First-principles data

Compound  Symmetry  Case  experiment  Functional  Volume per atom [Å3/atom]
BaB6  Pm-3m  -  volume = 11.11 Å³/atom (diffraction)  r²SCAN  11.1
Bi2InN3  Immm  -  -  PET-OMAD-S (machine-learned potential)  15.2
C5SnN8  I-4  at 3 GPa  -  MACE-MPA-0 (machine-learned potential)  9.5
WZ InAs  -  -  InAs (F-43m): volume = 27.79 Å³/atom (diffraction)  PBEsol  28.2
Al  -  -  volume = 16.60 Å³/atom (diffraction)  PBEsol  16.1
WMo2CrN4  P-3m1  -  -  SevenNet-0 (machine-learned potential)  9.9
Zr3Ti2Si3  P63/mcm  -  -  r²SCAN  17.5
brannerite-type ZnV2O6  -  -1.2% uniaxial strain along [010]  unstrained ZnV2O6 (C2): volume = 11.07 Å³/atom (diffraction)  PET-OMAD-S (machine-learned potential)  11.0
TiCoAl2  R3m  -  -  PET-OMat-S (machine-learned potential)  14.7
Sn2CSi  Pmm2  -  -  PBEsol  20.0
MgZnGe2O6  R3  -  -  LDA  9.6
RuIrNiSi6  Imm2  -  -  RPBE  15.0